{"formula": "vacancy-ordered double perovskite cesium hexachlorotungstate(IV)", "measured": "a = 10.326 Å (synchrotron powder X-ray diffraction)", "xc": "DFT-PBE", "cell length a [Å]": 10.55, "crystal density [g cm⁻³]": 3.751, "mean nearest-neighbor separation [Å]": 2.690}
{"formula": "CN₂Nb₃", "sg": "Immm, #71", "xc": "DFT-PBEsol", "density of states within about 0.2 eV of the Fermi energy [states/eV per atom]": 0.429}